Calculated properties

formula	space group	case	theory	remark	result	measured
cuprostibite (dicopper antimonide)	-	-	r²SCANh	-	lattice constant a 3.984 Å; lattice constant c 6.103 Å	a = 4.001, c = 6.103 Å (295 K, powder XRD)
kyawthuite (bismuth antimonate)	C2/c	-	PBEsol	the highest of several in any direction	LO phonon at Γ 716 cm⁻¹	-
BaV2O6·H2O	P212121	-	r²SCAN+rVV10	-	formation energy -2.43 eV per atom	-
YCd4O(BO3)3	Cm	-	r²SCANh	-	formation energy -2.26 eV per atom	-
BiCdO2Cl	P21/m	on the r2SCAN+rVV10 structure	LC-ωPBE	-	theoretical band gap 9.23 eV	-
rhombohedral praseodymium aluminate	-	-	B3LYP	-	elastic constant C33 408 GPa; elastic constant C44 117 GPa; elastic constant C66 118 GPa	-
huanzalaite (magnesium tungstate)	-	-	PBE	of the electrons alone, at long wavelengths	refractive index 2.08; birefringence 0.227	refractive index = 2.167 (at 1064 nm, greatest principal value, prisms)
lead metasilicate (PbSiO3)	P2/c	-	HSE06, corrected for spin-orbit coupling	-	theoretical least direct gap 4.15 eV	-
cubic lead(II) fluoride	-	-	r2SCAN	-	highest phonon at Γ with LO-TO splitting 329 cm⁻¹; LO phonon at Γ 329 cm⁻¹	zone-centre LO phonon = 340 cm⁻¹ (fluorite, 100 K)
tetragonal Na3SbS4	P-421c	-	revPBE	the highest polar mode's	TO phonon at Γ 370 cm⁻¹	-
rock-salt barium selenide	-	-	MS2	without LO-TO splitting	highest zone-center phonon frequency 105 cm⁻¹	highest zone-centre phonon = 100 cm⁻¹ (infrared reflection TO mode)
Pb3Bi(PO4)3	Cc	on the r2SCAN structure	HSE06	-	theoretical least direct gap 5.11 eV	-
FeSb2O4	P42/mbc	-	LDA	-	spin moment of Fe 0.56 μB	ordered moment = 3.8 μB (for Fe, 4.2 K, neutron powder diffraction)
rhombohedral CsGeCl3	R3m	-	optB88-vdW	-	formation energy -1.60 eV per atom	-
titanium silicon carbide MAX phase	-	-	r²SCAN+rVV10	-	lattice constant a 3.062 Å; lattice constant c 17.652 Å	a = 3.07, c = 17.67 Å
Ca-Zn compound CaZn2	Imma	-	optB88-vdW	-	volume 20.8 Å³ per atom	-